DFT results

At the PBE level, ordered BeSe$_{0.75}$S$_{0.25}$ in P$\bar{4}$3m (-3% biaxial strain parallel to (111)) shows a cell volume per atom of 15.8 Å^3/atom.
At the PBEsol level, In2GaAlAs4 in Cm (on the lattice of In2GaAlP4) shows a computed band gap of 0.73 eV.
At the PBEsol level, ordered Ta$_{0.5}$Nb$_{0.5}$C in P4/mmm (remark: without LO-TO splitting) shows a maximum zone-center phonon frequency (no LO-TO splitting) of 623 cm⁻¹.
According to r2SCAN, Hf$_{2}$KLaO$_{6}$ in P4/mmm has a cell volume per atom of 13.8 Å^3/atom.
At the r2SCAN level, L12 AgPt3 in Pm-3m (-1.5% uniaxial strain along [001]) shows a cell volume per atom of 15.6 Å^3/atom. Experimentally, unstrained AgPt3 (Pm-3m) has a volume of 14.83 Å³/atom (diffraction).
According to PBE, NbO$_{8}$TiV$_{2}$ in Cmmm has a d$_{max}$ from O to its first coordination shell of 2.028 angstrom.
According to LDA, orthorhombic perovskite KNbO$_{3}$ has a cell volume per atom of 12.4 Å^3/atom. When it is measured, the volume is 12.94 Å³/atom (diffraction).
At the PBE+D3(BJ) level, ordered WS$_{1.5}$Te$_{0.5}$ in Pmc2$_{1}$ (-1.2% strain applied along the [100] axis) shows a direction-averaged hole mass m$_{h}$ (harmonic mean) of 0.874 m0, a strain-induced change in total energy of 1.924 meV per atom and a σ$_{uniaxial}$ (tensile > 0) of -2.619 GPa.
According to PBE, As$_{3}$BGa$_{2}$ in P3m1 has a cell volume per atom of 20.6 Å^3/atom.
At the PBEsol0 level, AsLaS$_{3}$ in P2$_{1}$/m shows a computed smallest direct gap of 2.886 eV.
At the PBE+D3(BJ) level, Pt4SSe3Te4 in P3m1 shows an electronic DOS in a window of about ±0.4 eV centered on the Fermi energy of 0.348 states/eV per atom.
At the LDA level, HfTiSi4 in C2/m shows a crystal density of 6.383 g cm⁻³, a mean nearest-neighbour distance of 2.491 angstrom, a unit-cell parameter a of 13.80 angstrom, a lattice parameter b of 3.569 angstrom, a cell parameter along the c axis of 7.155 angstrom and an interaxial angle β in the conventional cell of 90.08 deg.
According to PET-OMat-S (machine-learned potential), In$_{2}$NaZn$_{2}$ in I4/mmm (remark: without LO-TO splitting) has a maximum zone-center phonon frequency (no LO-TO splitting) of 158 cm⁻¹.
At the r2SCAN level, Sr3CrMnO7 in Aea2 shows a total magnetic moment per atom of 0.00 Bohr magnetons per atom.
According to PBE, ordered Sn$_{0.125}$Si$_{0.875}$C in P3m1 has an enthalpy of formation of -0.06 eV atom⁻¹.
At the HSEsol level, In3AlGaN2P3 in Cm, no. 8 (on the lattice of In3AlGaN2As3) shows a computed band gap of 0.00 eV.